First-principles data

* wurtzite GaN: the study of doping limits (r2SCAN, against HSE06's band edges) VBM-referenced Fermi energy at the hole-doping limit 0.07 eV, CBM energy minus n-type Fermi-level pinning energy -1.29 eV
* TmAgPo2 [P-421m]: r2SCAN+rVV10 ρ 9.50 g/cm³, energy relative to competing phases 39 meV/atom
* tetragonal CuPS3 [P4_2/mnm]: r2SCAN meta-GGA ρ 2.42 g/cm³, energy relative to competing phases 142 meV/atom, cohesive energy (E_coh) 3.39 eV atom⁻¹
* AlN: AlN with 1 C, 1 Sc and 3 H added, and 1 Al removed, structure 7ef8fc: our DFT code (PBEsol) E_rel (start = 0) -0.37 eV
* tetragonal thorium zirconium antimonide (ThZrSb) [I4/mmm]: r2SCAN+rVV10 mean atomic volume 26.8 Å³/atom
* HfN on nitride planes Al·Al·Al·Al·Al·Al·Al·Al·Al·Al·Al·Al·Al on GaN at +0% strain, In in channel plane 4: our DFT code (LDA) (remark: planes in order from the GaN) sheet carrier density 53.3 10¹²/cm², average ΦB 1.20 eV, smallest buckling amplitude among the nitride planes 0.53 Å, 2DEG depth 7.08 Å, subband spacing 0.959 eV
* tetragonal Mg2Ga intermetallic [I4/mcm], (101) surface: r2SCAN meta-GGA WF 3.79 eV
* tetragonal barium lanthanum palladium oxide (BaLa2PdO5) [P4/mbm]: a learned potential, on slabs that it relaxed and DFT didn't average surface energy of the equilibrium crystal shape from slabs relaxed with a machine-learned potential rather than DFT 1.46 J/m2, area fraction of the dominant facet family in the Wulff shape (MLIP-relaxed slabs, no DFT relaxation) 52 %, equilibrium crystal shape (ECS) flatness (slabs relaxed by ML potential, not DFT) 1.13, elongation of the equilibrium crystal shape from slabs relaxed with a machine-learned potential rather than DFT 1, Wulff particle sphericity Ψ (surface slabs relaxed by a machine-learning force field, not DFT) 0.95
* GaN with 15% AlN, doped with 10^15.8 cm⁻³ Mg, grown at 1250 °C with anion share 0.9 and 10^−2 bar of hydrogen, annealed at 800 °C: our DFT code (r2SCAN) (remark: hydrogen from H2 or its compound with the anion, whichever gives it the lower chemical potential) Fermi energy at room temperature 0.262 eV, acceptor depth 0.231 eV
* GeHBr2(CN): our DFT code (PBE-D3) U_latt 70.0 kJ/mol, Vm 82.9 cm³/mol
* monoclinic Be4P6N12S [Cm]: r2SCAN meta-GGA ρ 2.98 g/cm³, energy relative to competing phases 289 meV/atom, cohesive energy (E_coh) 4.77 eV atom⁻¹
* SnSe containing 10^18.6 Na atoms/cm³, grown at 300 °C and anion richness 1 (0 = anion-poor, 1 = anion-rich): VASP (PBEsol with hybrid band edges) (remark: an upper limit) log₁₀(compensating charge density/cm⁻³) 12
* monoclinic KBaScSi2O7 [P2_1/m]: r2SCAN with spin-orbit coupling, ΔSCF scaled to measurement A-band energy EA of Pb²⁺ in absorption 5.12 eV
* LaRu2Si2 [I4/mmm], (001) surface: r2SCAN+rVV10 WF 2.08 eV
* cubic radium platinum phosphide (RaPtP) [P2_13], (110) surface: r2SCAN meta-GGA WF 1.78 eV
* BaIr2 [P6/mmm]: GGA-PBE ρ 11.02 g/cm³, energy relative to competing phases -49 meV/atom, cohesive energy (E_coh) 5.60 eV atom⁻¹, density of states at the Fermi level 1.21 per eV per atom
* HF in the presence of O=C(O)C(Cl)(Cl)Cl at 3000 Pa and 250 °C: B3LYP-D3(BJ) saddle energies with OrbMol vibrations in Eyring rates (remark: the pressure is the additive's, beside 1,000 Pa of HF) relative contribution of the additive-assisted pathway to the total nitride etch rate 0.85, decimal logarithm of the rate of nitride etching in nm per minute -2.08, log10 of the nitride selectivity 3.61
* orthorhombic calcium aluminum thorium oxide (CaAl2ThO6) [Pmc2_1]: r2SCAN meta-GGA electronic dielectric permittivity εel (r2SCAN meta-GGA) 3.98
* crystal of ZnTe with arsenic doping of 10^20.2 per cm³, thermally annealed at 250 °C following 250 °C growth at anion share 0.23 under hydrogen at 10^−1 bar: VASP (PBEsol) (remark: an upper limit) log₁₀(compensating charge density/cm⁻³) 12
* B2 HfCo: r2SCAN meta-GGA formation energy from the elements -0.41 eV atom⁻¹; vs observed: formation enthalpy = -95 kJ/mol (experimental value quoted from Guo and Kleppa)
* HfO2: monoclinic HfO2 with 3 O added, in charge state −2, structure 6d228e: our DFT code (PBEsol) E_rel (start = 0) -0.46 eV
* NaCl-type VH: r2SCAN+rVV10 mean atomic volume 7.5 Å³/atom
* rhombohedral lanthanum thorium nitride (La3ThN4) [R-3m]: GGA-PBE formation energy from the elements -1.40 eV atom⁻¹
* tetragonal PrCuAl3 intermetallic [I4mm]: r2SCAN meta-GGA formation energy from the elements -0.51 eV atom⁻¹